Computed values

1. LiCuAl (Pnma, #62), wavelength: 633, thickness: 10: r2SCAN ⟨σ_abs⟩/V over the 700–1350 nm band for a small sphere in H₂O 4.2 μm² per μm³, imaginary part of the interband dielectric function averaged over 800–2500 nm 32.3
2. Na7Pd3As2 (P-3m1, #164): r2SCAN solar absorptivity of a planar surface 49 %, Q_LSP (−ε′/ε″) at 633 nm 0.46, reflectivity at 633 nm 51 %, visible light transmission (VLT) at 10 nm film thickness 52 %, reflectivity difference ΔR between polarisations at λ = 633 nm 20 points, principal plasma energy ratio ħω_p,mid/ħω_p,max 1
3. RaPdO2 (Cmcm, #63), temperature: 300: r2SCAN proportion of heat-carrying phonon scattering due to four-phonon interactions in an r2SCAN BTE calculation at room temperature 6 %, phonon MFP at 50% of cumulative κ_L at room temperature from the Boltzmann transport equation with r2SCAN 16.2 nm
4. Li4MnZr2Br12 (Cmmm, #65): r²SCAN+rVV10 (remark: the magnetic order is undecided) maximum atomic magnetic moment μ_max 4.49 Bohr magnetons, μ_0M_s 0.12 T, magnetic energy difference ΔE = E_other − E_FM (lowest-energy other order) 0.0 meV per magnetic atom
5. PbS3 (P-421m, #113): r²SCAN+rVV10 total magnetic moment per atom 0.0 μB per atom
6. NaAsF6 (R-3, #148): HSE06 calculated smallest valence-to-conduction band separation at the same k-point 8.31 eV, mass density 2.83 g/cm3
7. Ti3Te (Pm-3m, #221): r2SCAN V/N 18 Å³/atom
8. BiCdO2I (I4mm, #107): r2SCAN electron DOS mass 0.48 m_0, lightest principal electron mass 0.22 m_0, heaviest principal electron mass 2.29 m_0, energy separation to the next conduction band at the CBM 1.96 eV, hole density-of-states effective mass 5.57 m_0, minimum eigenvalue of the hole effective-mass tensor 0.66 m_0
9. Pb3S2I2 (R-3m): r²SCAN+rVV10 V/N 32 Å³/atom
10. SrPt2Si2 (P4/nmm, #129): r²SCAN+rVV10 width of the photon-energy interval showing hyperbolic behaviour 0.00 eV, chroma √(a*² + b*²) 17, CIE L* 82, a* (+ red, − green) -4, CIE b* 16, minimum plasma energy over polarizations 2.46 eV
11. Ti2GaN MAX phase: r2SCAN electrical resistivity of a square nanowire 8 nm wide at room temperature (r2SCAN) 34.5 micro-ohm cm
12. LaRhSe (F-43m, #216): r²SCAN+rVV10 total (electronic + ionic) dielectric constant 22
13. FeGa2Te4 (I-4, #82): HSE06 calculated smallest valence-to-conduction band separation at the same k-point 1.84 eV
14. orthorhombic NaTaO3 (Pnma): r2SCAN high-frequency relative permittivity 4.75, min. optical phonon freq. 56 cm^-1, maximum phonon frequency ω_max at Γ (with NAC) 948 cm^-1, vibrational frequency of sodium moving in phase with its own copies 184 cm^-1
15. Hf3Zr3ReSb2 (P-62m, #189): r2SCAN V/N 22 Å³/atom
16. olivine-type CaMgGeO4, temperature: 300: Boltzmann equation in PET-MAD, on a structure that the potential relaxed and DFT didn't coherence fraction κ_C/κ_L at room temperature (MLIP, BTE) 5 %, MLIP-BTE ratio of four-phonon to total scattering for heat-conducting modes at room temperature 3 %, phonon MFP at 50% of cumulative κ_L at room temperature from the Boltzmann transport equation with an MLIP 38.3 nm
17. NbO(PO4) (Imm2, #44): r2SCAN energy liberated by reaction with solid H2O 0.00 eV per molecule
18. Mg2Pd3CuBi3 (P3m1, #156): r²SCAN+rVV10 total magnetic moment per atom 0.0 μB per atom
19. Ca4Ga3Te (Cmcm, #63): the learned potential PET-MAD, at its own relaxed structure and not DFT's mean atomic volume of the MLFF-optimized structure 28.15 Å³/atom, MLIP formation energy (MLIP-relaxed structures) -0.871 eV/atom, ML-potential decomposition energy (negative if stable, all structures relaxed with the same potential) 24 meV atom⁻¹
20. Th3P2N2 (R-3m, #166): r2SCAN off-diagonal share of the lattice thermal conductivity at room temperature from r2SCAN Boltzmann transport 1 %, anisotropy factor κ_lat(max)/κ_lat(min) at room temperature from the BTE with the r2SCAN meta-GGA 1.96, r2SCAN BTE phonon thermal conductivity κ_ph in the direction of poorest heat conduction at room temperature 7.47 W m⁻¹ K⁻¹, average relative linewidth ⟨Γ/ω⟩ at room temperature from the r2SCAN phonon Boltzmann equation 1.0 %, LTC in the direction of easiest heat flow at room temperature from the phonon Boltzmann equation at the r2SCAN level 14.66 W m⁻¹ K⁻¹, phonon MFP at 50% of cumulative κ_L at room temperature from the Boltzmann transport equation with r2SCAN 66.0 nm
21. KHClF (Ima2, #46): r²SCAN, of the electrons alone, at long wavelengths n 1.463, optical anisotropy Δn 0.060
22. Ti2NbO2N3 (Cmc21, #36): r2SCAN calculated smallest valence-to-conduction band separation at the same k-point 1.24 eV
23. Cs2AgSbBr6 (P-3m1, #164), start: r²SCAN: G0W0@r²SCAN minimum direct G0W0 band gap (r2SCAN starting point) 4.18 eV, minimum direct gap minus fundamental gap from G0W0 on top of r2SCAN 0.24 eV
24. SrC5 (Cmmm): r2SCAN V/N 11 Å³/atom
25. LiInSe2 (Pna21): r²SCAN+rVV10 electron DOS mass 0.26 m_0, lightest principal electron mass 0.24 m_0, heaviest principal electron mass 0.31 m_0, energy separation to the next conduction band at the CBM 0.78 eV, hole density-of-states effective mass 1.61 m_0, minimum eigenvalue of the hole effective-mass tensor 0.92 m_0
26. LuSbTe (P4/nmm, #129): r2SCAN calculated band gap 0.0 eV
27. Cs4PtAu3 (C2/m): r²SCAN+rVV10 ΔE_f -0.3 eV/atom
28. Pd3Ga (I4/mmm): r2SCAN mass density 11.02 g/cm3, ΔE vs. competing phases 38 meV atom⁻¹, cohesive energy (E_coh) 4.25 eV/atom, electronic DOS g(E_F) 0.36 per eV per atom
29. Y2O2Te (I4/mmm): r²SCAN+rVV10 electron DOS mass 3.70 m_0, lightest principal electron mass 1.08 m_0, energy separation to the next conduction band at the CBM 1.49 eV, hole density-of-states effective mass 2.82 m_0, minimum eigenvalue of the hole effective-mass tensor 0.31 m_0, highest hole effective mass in any crystal direction 5.77 m_0
30. o'-P2O5: r2SCAN V/N 12 Å³/atom [measured: volume 11.50 Å³/atom (233 K, diffraction)]
31. Ca2Ir2Ge (Immm, #71): r²SCAN+rVV10, from the optical spectrum intraband plasma energy ħω_p 4.43 eV
32. CuZn4PS3 (P3m1, #156): r2SCAN lightest principal electron mass 0.21 m_0, heaviest principal electron mass 0.23 m_0, electron DOS mass 0.20 m_0, energy separation to the next conduction band at the CBM 0.71 eV, smallest vertical gap to the next band up among states near the conduction band edge 0.62 eV, energy separation between the CBM and the opposite-spin conduction band edge 0.00 eV